Q: What does LDA give for delta-TiH2 (under biaxial strain of -3% in the (001) plane)?
A: The volume is 7 Å³/atom.
Measurements on unstrained TiH2 (Fm-3m) find a volume of 7.25 Å³/atom (diffraction).

Task: estimate the PBEsol result for 3C-SiC [F-43m].
Answer: volume 10 Å³/atom
As measured, SiC (F-43m) has a volume of 10.35 Å³/atom (diffraction).

Q: What does PBE give for TiTaW2 [P4/mmm]?
A: The volume is 17 Å³/atom.

Q: What does PET-OMat-S (machine-learned potential) give for GaAl3Sb4 [P3m1]?
A: The volume is 30 Å³/atom.

Task: estimate the PBEsol result for IrPt3 [Pm-3m].
Answer: volume 15 Å³/atom

Task: estimate the r2SCAN result for K2MgCl4 [I4/mmm].
Answer: volume 27 Å³/atom

Q: What does LDA give for B1 LiH?
A: The volume is 7 Å³/atom.
Measurements on it find a volume of 8.16 Å³/atom (diffraction).

Task: estimate the PBE result for CsCl-type RuSi [Pm-3m] (+0.75% uniaxial deformation along [110]).
Answer: volume 13 Å³/atom

Task: estimate the r2SCAN result for Cu3Au-type HfRh3 (under biaxial strain of -1.2% in the (001) plane).
Answer: volume 15 Å³/atom
Experimentally, unstrained HfRh3 (Pm-3m) has a volume of 14.96 Å³/atom (diffraction).

Task: estimate the PBEsol result for half-Heusler ZrCoSb [F-43m].
Answer: volume 18 Å³/atom

Task: estimate the PBE result for Ge5Si [I-4m2].
Answer: volume 23 Å³/atom

Q: What does PET-OMAD-S (machine-learned potential) give for Au2Bi [Fd-3m] (at 6 GPa)?
A: The volume is 20 Å³/atom.
In experiments on Au2Bi (Fd-3m) at ambient pressure, the volume is 20.87 Å³/atom (diffraction).

Task: estimate the PET-OMat-S+D3(BJ) (machine-learned potential) result for 2H-SnS2 (under biaxial strain of +0.5% in the (0001) plane).
Answer: volume 23 Å³/atom

Task: estimate the LDA result for hexagonal ZnTe [P6_3mc].
Answer: volume 27 Å³/atom
In experiments on it, the volume is 27.59 Å³/atom (diffraction).

Q: What does r2SCAN give for Li3Sb [Fm-3m] (-1% uniaxial strain along [111])?
A: The volume is 17 Å³/atom.
Experiment gives unstrained Li3Sb (Fm-3m) a volume of 17.64 Å³/atom (diffraction).

Q: What does MACE-MPA-0 (machine-learned potential) give for α-Ta2C?
A: The volume is 14 Å³/atom.
Experimentally, Ta2C (P-3m1) has a volume of 13.77 Å³/atom (293 K, diffraction).

Q: What does RPBE give for tetragonal PdO (under 15 GPa pressure)?
A: The volume is 12 Å³/atom.
In experiments on PdO (P42/mmc) at ambient pressure, the volume is 12.23 Å³/atom (diffraction).

Q: What does PBEsol give for Ag2Sn [R-3m]?
A: The volume is 19 Å³/atom.

Q: What does PBE give for rock-salt TiN [Fm-3m]?
A: The volume is 10 Å³/atom.
In the lab, it shows a volume of 9.51 Å³/atom (diffraction).

Task: estimate the EAM (force field) result for TiAl [I4_1/amd] (remark: doubtful: it relaxed to a cell whose proportions differ from the given one's by over 8%).
Answer: volume 17 Å³/atom

Q: What does r2SCAN give for fluorite-type PtAl2 (under biaxial strain of +0.8% in the (110) plane)?
A: The volume is 17 Å³/atom.
Experiment gives unstrained PtAl2 (Fm-3m) a volume of 17.20 Å³/atom (diffraction).

Task: estimate the PET-OMat-S+D3(BJ) (machine-learned potential) result for zinc-blende InP (under biaxial strain of -0.75% in the (001) plane).
Answer: volume 25 Å³/atom
In experiments on unstrained InP (F-43m), the volume is 25.41 Å³/atom (diffraction).

Q: What does PBEsol give for diamond-cubic Ge [Fd-3m] (+1.5% biaxial strain in the (001) plane)?
A: The volume is 23 Å³/atom.
Experiment gives unstrained Ge (Fd-3m) a volume of 22.63 Å³/atom (diffraction).

Task: estimate the r2SCAN result for body-centered cubic Mo.
Answer: volume 16 Å³/atom
Experiment gives it a volume of 15.59 Å³/atom (diffraction).